DFT results

monoclinic AlBN$_{2}$ in Cm, No. 8, +1.5% uniaxial deformation along [010]
functional: PBEsol
atomic volume: 8.7 Å^3/atom

orthorhombic Cs$_{2}$PbO$_{3}$ in Cmcm, No. 63
functional: PBE
atomic volume: 23.7 Å^3/atom

orthorhombic Al$_{2}$ZrO$_{5}$ in Cmcm, No. 63, biaxially strained by +3% in the (001) plane
functional: r2SCAN
atomic volume: 11.5 Å^3/atom

hexagonal PdNiAs in P-62m, No. 189
functional: PBE
atomic volume: 14.2 Å^3/atom

Pt2Co2GeSi3 in Pm, -1.2% biaxial strain in the (001) plane
functional: PET-MAD-S 1.6 (machine-learned potential)
atomic volume: 13.5 Å^3/atom

Sn2Si3Ge5 in Imm2, +3% uniaxial strain along [010]
functional: vdW-DF-cx
atomic volume: 24.8 Å^3/atom

orthorhombic LiMnRuO$_{4}$ in Imma, No. 74
functional: PBE+U
atomic volume: 11.2 Å^3/atom

orthorhombic PbSi$_{3}$C$_{2}$Ge$_{2}$ in Amm2, No. 38
functional: r2SCAN
atomic volume: 17.2 Å^3/atom

hexagonal AgGeN in P6$_{3}$mc, No. 186
functional: PBE
atomic volume: 14.6 Å^3/atom

trigonal Hg$_{2}$SSe in P3m1, No. 156
functional: Stillinger-Weber (force field)
atomic volume: 26.6 Å^3/atom

orthorhombic Rb$_{5}$FeO$_{4}$ in Pmn2$_{1}$, No. 31
functional: PBE+U
atomic volume: 23.4 Å^3/atom

rhombohedral Li$_{2}$ZrTeO$_{6}$ in R3, No. 146, biaxially strained by -0.8% in the (0001) plane
functional: r²SCAN+D3(BJ)-ATM+SOC
atomic volume: 10.5 Å^3/atom
experimental value: unstrained Li2ZrTeO6 (R3): volume = 10.69 Å³/atom (diffraction)